Calculated properties

formula, symmetry, theory, average volume per atom [Å^3/atom], lab value
Ti2PdSi2, "C2/m, #12", r2SCAN meta-GGA, 15, -
Na6VBr6Cl2, "Fm-3m, #225", r²SCAN+U+rVV10, 25, -
C12H16FNO5, P21, r²SCAN+rVV10, 8, -
CaYNiS3, "Cmcm, #63", r2SCAN meta-GGA, 20, -
MgHf4Rh5, "P4/mmm, #123", r2SCAN meta-GGA, 17, -
Fr2NaAsF6, "Fm-3m, #225", r2SCAN meta-GGA, 18, -
Cr3MnRh4, "I4/mmm, #139", r2SCAN meta-GGA, 14, -
KNaNpBr6, "P-31c, #163", r²SCAN+rVV10, 35, -
BaPdAgSb2, "I-4m2, #119", r²SCAN+rVV10, 26, -
cesium monosilicide, "P-43n, #218", r2SCAN meta-GGA, 39, "volume 38.53 Å³/atom (293 K, diffraction)"
Ba2CrPuO6, "Fm-3m, #225", r²SCAN+U, 14, -
Tl2NpF6, Cmcm, r²SCAN+U, 17, -
Y3Mg2Pd2, Cmmm, r2SCAN meta-GGA, 24, -
C3H6ClN3O4, "Cmc21, #36", r²SCAN+rVV10, 10, "volume 10.23 Å³/atom (293 K, diffraction)"
Sc6C2O, "Pnnm, #58", r2SCAN meta-GGA, 16, -
Ce3Pr2TbN6, "C2/m, #12", r2SCAN meta-GGA, 16, -
Mg2Pt3Ga, "R-3m, #166", r2SCAN meta-GGA, 17, -
Y3NiPd2In3, "P-62m, #189", r2SCAN meta-GGA, 21, -
BaSr6Ca2, C2/m, r2SCAN meta-GGA, 55, -
LiAg2IrCl8, P2/m, r²SCAN+rVV10, 22, -
Ba2PdIn2, "C2/m, #12", r2SCAN meta-GGA, 33, -
Cs6AgAu2I3, "C2/m, #12", r²SCAN+rVV10, 52, -
NbW2Te2Se4, "P3m1, #156", r²SCAN+rVV10, 23, -
Sr2CeTcO6, "P21/c, #14", r2SCAN meta-GGA, 14, -